Computed values

When orthorhombic Cs2Cu2HfSe4 (#21) is calculated with PET-OMat-S (machine-learned potential), the ΔH_f is -1.00 eV atom⁻¹.
We ran DFT-PBEsol on 36H-SiC (P3m1) (+0.5% biaxial strain in the (0001) plane) and found that its volume per atom is 10.4 A^3/atom. When unstrained SiC (P3m1) is measured, the volume is 10.33 Å³/atom (diffraction).